DFT results

crystal	space group	system	functional	computed bandgap energy [eV]	expt.
Ga3PAs2	Pmn21	-	HSE06@PBE	1.72	-
MgTe	F-43m	(110) surface, 9.2 Å film	HSE06@PBE	3.30	bulk MgTe (F-43m): band gap 3.5 eV (quoted in the Experimental column of Table 1)
germanium carbide (GeC)	R-3m	-	DFT-HSE06	1.13	-
fluorite-type strontium difluoride	-	(110)-oriented surface, 14.3 Å thick film	DFT-HSE06	7.12	-